Calculated properties

orthorhombic BeZn3Se2Te2 (space group #25)
functional: revM11
calculated direct gap Eg,dir: 6.890 eV
median optical excitation energy: 10.68 eV

tetragonal YBiS (space group #129)
functional: DFT (r2SCAN)
mean atomic volume: 25.6 Å3/atom

rhombohedral Ga6AlAsSb6 (space group #160), under 1 GPa
functional: DFT (r2SCAN)
DOS within ~0.4 eV of EF: 0.044 states/eV per atom

orthorhombic Ti2TaCo (space group #40)
functional: SevenNet-0 (machine-learned potential)
formation energy from the elements: -0.17 eV per atom

C4H12F4O2Se2Sn2 (space group P-1), at 0.5 GPa
functional: PET-OMat-S+D3(BJ) (machine-learned potential)
lowest optical phonon frequency at Γ (imaginary shown as negative): 54.16 cm^-1

trigonal Ti9Zn3CN2 (space group #164)
functional: DFT (r2SCAN)
DOS within ~0.4 eV of EF: 0.625 states/eV per atom

n = 3 Ruddlesden–Popper Sr4Ti3O10, +1.5% shear, axes [110] and [001]
functional: hybrid DFT (HSE06)
calculated bandgap: 3.31 eV
observed: Sr4Ti3O10 (I4/mmm): band gap 3.39 eV (film, 49.3 nm, in the basal plane, ellipsometry and reflectivity)

tetragonal Ca3PbSe4 (space group #123)
functional: DFT (r2SCAN)
elastic-constant Debye temperature TD: 284.5 K

perovskite KZnF3 (space group Pm-3m), +2.4% biaxial strain in the (110) plane, other dimensions held
functional: WC
electron effective mass m*: 0.44 m_e

tetragonal CuZrP2 (space group #129), under 6 GPa
functional: DFT (r2SCAN)
ΔV/V0: -3.833 %

rhombohedral Mg4Pd3Cu (space group #166)
functional: hybrid DFT (HSE06)
single-crystal elastic constant C33: 155.6 GPa
single-crystal elastic constant C44: 26.31 GPa
polycrystalline Poisson's ratio ν (Hill average): 0.349
polycrystalline P-wave velocity: 4.513 km s⁻¹
isotropic aggregate VS: 2.174 km s⁻¹
elastic-constant Debye temperature TD: 289.4 K

orthorhombic Sr3SiSe (space group #74)
functional: DFT (PBEsol)
mean atomic volume: 35.8 Å3/atom